When CuAl₂ (Immm) is calculated with EAM (force field), the volume is 15.3 Å³/atom. Measurements on CuAl2 (I4/mcm) find a volume of 14.96 Å³/atom (diffraction).
When Al₂CaSi₂ (P-3m1) is calculated with PET-OMAD-S (machine-learned potential), the volume is 20.6 Å³/atom. In the lab, it shows a volume of 21.11 Å³/atom (diffraction).
We ran PBEsol on Al₂CuRu (P4/mmm) and found that its lattice constant a is 3.039 Å, its lattice constant c is 5.650 Å, its density is 6.954 g/cm³ and its mean distance to the nearest neighbour is 2.561 Å.
We ran rev-vdW-DF2 on rock-salt strontium telluride and found that its bulk modulus is 34 GPa. In the lab, SrTe (Fm-3m) shows a bulk modulus of 40 GPa.
We ran PBEsol on rock-salt HfN (Fm-3m) and found that its lattice constant a is 4.490 Å, its density is 14.12 g/cm³, its mean distance to the nearest neighbour is 2.245 Å and its mean distance from Hf to its 6 nearest neighbours is 2.245 Å. In the lab, HfN (Fm-3m) shows a = 4.53 Å (cubic, 298 K) and a density of 13.84 g/cm³ (cubic, theoretical).
When B1 tantalum carbide is calculated with r2SCAN, the electron-phonon coupling constant λ is 0.978 and the electrons' mean free path at 300 K is 3.632 nm. When TaC (Fm-3m) is measured, the electron–phonon coupling constant is 0.65 (rock salt, powder, by McMillan's formula, specific heat and Tc with McMillan formula).
We ran PET-OMAD-S (machine-learned potential) on β-cadmium indium selenide (I-4) and found that its volume is 28.2 Å³/atom.
We ran WC on CsCl-type CdAg (under 1.5 GPa pressure) and found that its density of states within about 0.2 eV of the Fermi level is 0.247 states/eV per atom and its mean Fermi velocity is 14.65 10⁵ m/s.
When ordered Sc₀.₅In₀.₅N (P3m1) is calculated with PBE, the elastic constant C33 is 162.7 GPa, the elastic constant C44 is 47.27 GPa, the Poisson's ratio (Hill average) is 0.335, the longitudinal speed of sound in a polycrystal is 6.167 km/s, the transverse speed of sound in a polycrystal is 3.072 km/s and the elastic Debye temperature is 413.4 K.
When antifluorite sodium sulfide (biaxially strained by +2% in the (001) plane) is calculated with PBEsol, the longitudinal speed of sound in a polycrystal is 5.205 km/s, the transverse speed of sound in a polycrystal is 3.098 km/s and the elastic Debye temperature is 356.4 K.
When full-Heusler SnPd₂Lu is calculated with LDA, the density of states within about 0.2 eV of the Fermi level is 0.433 states/eV per atom and the mean Fermi velocity is 5.663 10⁵ m/s.
We ran PBE0 on rock-salt calcium sulfide and found that its theoretical band gap is 4.27 eV. In experiments on it, the band gap is 4.43 eV (NaCl type, single crystal, 2 K, indirect, X conduction band to Gamma valence band).
When nitratine (sodium nitrate) (under 7.5 GPa pressure) is calculated with HSE06@PBE, the theoretical band gap is 5.36 eV.
When lead bromochloride (P4/nmm) is calculated with PBE, the electron effective mass is 0.49 m_e.
We ran PBE0@PBE on potassium tantalate (Pm-3m) (biaxially strained by -1.2% in the (001) plane) and found that its theoretical smallest direct gap is 5.226 eV. When unstrained KTaO3 (Pm-3m) is measured, the smallest direct gap is 4.15 eV (295 K, spectroscopic ellipsometry).
We ran GW (G0W0 from PBE) on B₂AsSb (R3m) (under 8 GPa pressure) and found that its theoretical band gap is 1.03 eV.